Computed values

| formula | symmetry | system | functional | remark | result | experiment |
|---|---|---|---|---|---|---|
| monoclinic HfN5Ti2Zr2 | C2/m | +1% (001) biaxial strain | PBE | - | density of states within about 0.2 eV of the Fermi level 0.410 states/eV per atom; energy relative to the unstrained cell 3.428 meV/atom; mean in-plane stress, positive in tension 5.002 GPa | - |
| NaLaZr2O6 | Amm2 | - | MACE-MPA-0 (machine-learned potential) | - | volume 14.6 Å³/atom | - |
| monoclinic InN8Sc7 | C2/m | +0.5% (010) biaxial strain | r2SCAN+D3(BJ)-ATM | - | hole mass (harmonic mean over directions) 0.414 m_e; energy relative to the unstrained cell 0.857 meV/atom; mean in-plane stress, positive in tension 2.384 GPa | - |
| rock-salt LaP | Fm-3m | +3.6% shear strain between [110] and [001] | PET-OMAD-S (machine-learned potential) | - | energy relative to the unstrained cell 0.898 meV/atom; shear stress 0.299 GPa | - |
| Zn5HgSe6 | P3m1 | - | SevenNet-0 (machine-learned potential) | - | elastic constant C44 15.99 GPa | - |
| rhombohedral Ge3N8Si3 | R3 | - | PBEsol | doubtful | hole mass (harmonic mean over directions) 1.486 m_e | - |
| alpha-BW | - | - | PBE | - | volume 10.5 Å³/atom | volume 10.27 Å³/atom (diffraction) |
| hexagonal GaInS2 | P-6m2 | +2.25% (0001) biaxial strain | PBE+D3(BJ) | - | volume 24.6 Å³/atom | - |
| tetragonal CCrNW | I-4m2 | P = 4 GPa | SevenNet-0 (machine-learned potential) | - | volume 9.7 Å³/atom | - |
| rhombohedral B3GaN3Sb | R3m | - | HSE03 | - | theoretical band gap 3.76 eV | - |
| La2Ti2O7 | Cmc21 | +3% biaxial strain in the (001) plane | PBEsol | doubtful | hole mass (harmonic mean over directions) 1.105 m_e | - |
| cubic GeSn | F-43m | - | PBE | without LO-TO splitting | highest zone-center phonon frequency 219 cm-1 | - |
| monoclinic Si4TaV | P2 | - | PBE | doubtful: it includes the strain energy of another functional's geometry | formation energy -0.44 eV/atom | - |
| trigonal AlInN3Sc | P3m1 | uniaxial [11-20] strain of +1.5% | r2SCAN | doubtful | mean electron effective mass 0.69 m_e | - |
| P-AuBr | - | +2.4% (001) biaxial strain | r2SCAN+D3(BJ) | - | volume 27.9 Å³/atom | unstrained AuBr (P42/ncm): volume 28.02 Å³/atom (diffraction) |
| MgZn2O3 | I-4m2 | +2.4% biaxial strain in the (001) plane, other dimensions held | revPBE | - | energy relative to the unstrained cell 10.53 meV/atom; mean in-plane stress, positive in tension 5.453 GPa | - |